MgCu2O3 [Pmmn], +6.75% shear strain between [001] and [010]
functional: DFT (LDA)
calculated electronic band gap: 0.00 eV
observed: unstrained MgCu2O3 (Pmmn): band gap = 1.0 eV

Cd3Mg2Te5 [R3m]
functional: DFT-r2SCAN
atomic volume: 34.6 Å³/atom

NbPb$_2$S$_5$Se [P3m1, no. 156], in the NbSn$_2$S$_5$Se lattice
functional: rev-vdW-DF2
density of states within about 0.2 eV of the Fermi energy: 0.335 states/eV per atom

Pt$_3$ZrTeSe$_7$ [P3m1, no. 156]
functional: r²SCAN+rVV10
density of states within about 0.4 eV of the Fermi energy: 0.230 states/eV per atom